crystal  symmetry  method  result  measured
FeGe2  C2/m  r²SCAN  largest spin moment within a sphere 1.69 μB  FeGe2 (I4/mcm): ordered moment 1.2 μB (for Fe)
LiGdRhSb  No. 216  r²SCAN  largest spin moment within a sphere 7.07 μB  -
CsBa₂Co₂F₁₁  No. 119  r2SCAN+U  largest spin moment within a sphere 3.13 μB; mean spin splitting in the top 1 eV of filled states 0.010 eV; mean spin splitting in the bottom 1 eV of empty states 0.007 eV; best other order less best altermagnet 0.5 meV per magnetic atom  -
ordered Na₂.₅Li₀.₅NiCO₇P  No. 6  r2SCAN+U  largest spin moment within a sphere 1.71 μB  -
CuSeO3  C2/m  r2SCAN+U+rVV10  largest spin moment within a sphere 0.68 μB; mean spin splitting in the top 1 eV of filled states 0.237 eV; mean spin splitting in the bottom 1 eV of empty states 0.055 eV; best other order less best altermagnet 0.5 meV per magnetic atom  CuSeO3 (monoclinic, P21/c): ordered moment 0.46 μB (for Cu, 1.5 K, neutron diffraction)
Ba₂AlRuO₆  No. 166  r²SCAN  largest spin moment within a sphere 1.48 μB  -
KAmMo₂O₈  No. 15  r²SCAN  largest spin moment within a sphere 5.37 μB  -
Rb₂PaUSe₆  No. 225  r2SCAN+rVV10  largest spin moment within a sphere 1.28 μB  -
V12Sn3Sb  Pmmm  r²SCAN  largest spin moment within a sphere 1.33 μB; best other order less best altermagnet -1.3 meV per magnetic atom  -
ScTaFe₂  No. 123  r²SCAN  largest spin moment within a sphere 1.00 μB  -
Rb₂GdScS₄  No. 164  r2SCAN+rVV10  largest spin moment within a sphere 6.96 μB  -
V₂CoRh  No. 123  r²SCAN  largest spin moment within a sphere 1.40 μB  -